First-principles data

Compound	Space group	System	Functional	Result	experiment
TlGaSSe	#12	-	SCAN+rVV10	harmonic average of the effective mass of holes over crystal directions 0.327 m_0	-
B2NAs	P-4m2	-1.6% uniaxial strain along [001]	optPBE-vdW	atomic volume 9.7 Å3/atom	-
MgFePt2	P4/mmm	+1% biaxial strain in the (001) plane, other dimensions held	revTPSS	density of states N(E) averaged over approximately E_F ± 0.2 eV 0.506 states/eV per atom; mean Fermi speed 5.135 10⁵ m/s; spin polarization P close to the Fermi level -50.18 %; maximum local spin moment 3.104 μ_B; total energy per atom referenced to zero strain 3.257 meV/atom; average of the two in-plane principal stresses (tension taken as positive) 3.370 GPa	-
AgAl	Pm	-	r2SCAN	room-temperature resistivity 12.0 μΩ·cm	-
Sc3GaAl2N6	#164	-	PBEsol	electron band mass 0.40 m_0	-
CoPt3	#12	+3.6% isotropic strain within the (001) plane	LDA	net magnetic moment μ 0.72 Bohr magnetons per atom	unstrained Co0.25Pt0.75 (Pm-3m): saturation moment per atom 0.61 μB
Ga2AlPAs2	#156	(0001) plane strained biaxially by +1.5%, remaining dimensions unchanged	RS-DDH	computed smallest direct gap 1.501 eV	-
In2AlP2As	I-4m2	-	r2SCAN	min. optical phonon freq. at Γ (imag. as negative) 59.68 1/cm; κ_l,avg (300 K) 22.50 W/m·K; 300 K lattice thermal conductivity (LTC) transverse to the c axis 25.90 W/m·K; mean phonon thermal conductivity κ_ph at 300 K, excluding phonon-isotope scattering 22.53 W/m·K	-